[PBE] HfVS4, sheet, +1.6% uniaxial strain in its plane, at right angles to a shortest lattice vector: net moment = 0.17 μB per atom
[LDA] SiGe [P3̄m1, trigonal], (112̄0) biaxial strain, ε = +2.4%: energy relative to the unstrained cell = 13.82 meV/atom, mean in-plane stress, positive in tension = 4.374 GPa
[PBE+U] Sr₂TaVO₇ [Cmcm, orthorhombic]: lattice constant a = 3.959 Å, lattice constant b = 26.22 Å, lattice constant c = 5.673 Å
[r2SCAN] PbSc2B2O7 [R32]: volume = 16.8 Å³ per atom
[r2SCAN] Si₇Ge [P4̄3m, cubic]: lattice constant a = 5.465 Å, density = 2.739 g/cm³, mean distance to the nearest neighbour = 2.362 Å
[PET-OMat-S (machine-learned potential)] cubic caesium lead bromide [Pm3̄m, cubic] (remark: without LO-TO splitting): top optical phonon = 77 cm⁻¹
[PBE] CaFeOS [Cmc21]: largest spin moment on one atom = 3.012 μB
[PBEsol] K₂Te (dipotassium telluride) [Fm3̄m, cubic]: shear modulus (Hill average) = 6.97 GPa, Young's modulus (Hill average) = 17.98 GPa, elastic constant C11 = 24.07 GPa, elastic constant C12 = 9.40 GPa, elastic constant C44 = 6.73 GPa
[GW (G0W0@PBE)] CaF2 [Fm-3m], +1% uniaxial strain along [001]: calculated band gap = 10.62 eV [measured: unstrained CaF2 (Fm-3m): band gap 11.8 eV]
[PBE] half-Heusler MnNiSb [F4̄3m, cubic]: density of states within about 0.2 eV of the Fermi level = 0.248 states/eV per atom, mean Fermi velocity = 8.032 10⁵ m/s, spin polarisation near the Fermi level = 96.44 %, largest spin moment on one atom = 3.592 μB [measured: ordered moment 3.85 μB (half-Heusler, for Mn, spin moment only, XMCD sum rules)]
[PET-OMat-S (machine-learned potential)] La₂Ru₃Pt₃B₄ [P6/mmm, hexagonal], -3% (101̄0) biaxial strain, out-of-plane dimension fixed: energy relative to the unstrained cell = 39.34 meV/atom, mean in-plane stress, positive in tension = -16.07 GPa
[MACE-MPA-0 (machine-learned potential)] La2ScAlO6 [P21/c]: volume = 12.3 Å³ per atom
[PBE] GaAlO₃ [Cm, monoclinic], sheared by +3.6% between the [001] and [010] axes: mean electron mass = 0.31 electron masses
[PET-OMat-S+D3(BJ) (machine-learned potential)] LaTaO₄ (lanthanum orthotantalate) [R3̄m, rhombohedral]: volume = 12.3 Å³ per atom [measured: LaTaO4 (Cmc21): volume 13.72 Å³/atom (diffraction)]
[PBE] YInN₂ [R3̄m, rhombohedral], pressurized to 4.5 GPa: mean electronic relative permittivity = 8.525
[LDA] CaInGe [P6̄2m, hexagonal] (remark: doubtful: it includes the strain energy of another functional's geometry): energy of formation = -0.50 eV per atom